Within PBEsol+SOC, AuSnBi (space group F-43m) is found to have a bulk elastic modulus of 72 GPa. Within HSE, BaSrNb4O12 (space group P2/m) is found to have a formation energy per atom of -2.95 eV per atom. tetragonal Au4BaO4Sr (space group #119) was studied in MACE-MPA-0 (machine-learned potential), where its atomic volume equals 18.5 Å³ per atom. Within GGA-PBEsol, monoclinic C4HfNb2Ti (space group #10) is found to have a resistivity ρ at 300 K of 19.5 μΩ-cm. W3TiN4 (space group Pm) was studied in GGA-PBEsol, where its density of electronic states g(E) within roughly 0.2 eV on either side of the Fermi level equals 0.219 states/eV per atom. Within GGA-PBEsol, rhombohedral F3La3SSe2 (space group #155) (remark: doubtful) is found to have a total (electronic + ionic) dielectric constant of 18.7. hexagonal SiSn5 (space group #189) was studied in r²SCAN, where its atomic volume equals 25.2 Å³ per atom. Within LDA, monoclinic Ir2Ru4TaW (space group #12) is found to have an atomic volume of 14.0 Å³ per atom. CsGaSe2 (space group C2/c) was studied in r2SCAN+D4, where its atomic volume equals 34.0 Å³ per atom. trigonal MoS6TiW (space group #156) was studied in rVV10, where its lowest Γ-point phonon frequency excluding acoustic modes (imaginary reported as negative) equals 22.71 cm-1. NaAgCdGeSe4 (space group I-4) was studied in GGA-PBEsol (remark: doubtful), where its average ε_∞ equals 7.588 and its n_∞ (orientational average) equals 2.755. Within SevenNet-0 (machine-learned potential), rhombohedral InSb (space group #166) is found to have an atomic volume of 28.9 Å³ per atom. When InSb (F-43m) is measured, the volume is 33.98 Å³/atom (diffraction). cubic BBeZn (space group #216) was studied in vdW-DF2, where its lowest Γ-point phonon frequency excluding acoustic modes (imaginary reported as negative) equals 276.6 cm-1. Within HSE, hexagonal GeInSb (space group #186) is found to have an elastic constant C33 of 47.62 GPa, an elastic constant C44 of 26.75 GPa, a Poisson's ratio from the Hill-averaged bulk and shear moduli of 0.239, an aggregate compressional wave velocity V_P of 3.082 km/s, a speed of sound (shear waves, polycrystal) of 1.804 km/s and a Debye temperature Θ_D from the average sound velocity of 199.0 K. orthorhombic GaRh2Zr (space group #71) was studied in PBEsol+DMFT, where its largest screened d-shell local moment in the paramagnetic phase equals 0.027 μB, its largest instantaneous d-shell magnetic moment equals 1.209 μB and its quasiparticle mass renormalisation equals 1.057. Within r²SCAN, trigonal C4GeHfTi2 (space group #156) (remark: doubtful) is found to have a directionally averaged hole effective mass (harmonic mean) of 1.619 m_0.